PBEsol run on hexagonal close-packed Re finished: mean density of states in a window of roughly ±0.2 eV centred on E_F = 0.780 states/eV per atom, average Fermi velocity = 5.167 10⁵ m/s, isotropic shear modulus μ (Hill approximation) = 186.2 GPa, Hill-averaged Young's modulus = 484.1 GPa, elastic modulus C11 = 660.5 GPa, elastic modulus C12 = 299.4 GPa; vs experiment: shear modulus 179 GPa (hcp, 298 K), Young's modulus 461.1 GPa (single crystal, Hill average of measured single-crystal constants), C11 612.5 GPa (single crystal, 298 K), C12 275.3 GPa (hexagonal, single crystal, 298 K)
revPBE run on CsCl-type ScAg finished: mean density of states in a window of roughly ±0.2 eV centred on E_F = 0.851 states/eV per atom, average Fermi velocity = 4.366 10⁵ m/s, free-carrier plasma energy averaged over all directions = 4.979 eV, mean ρ_0 × λ over crystal directions = 10.35 10⁻¹⁶ Ω m²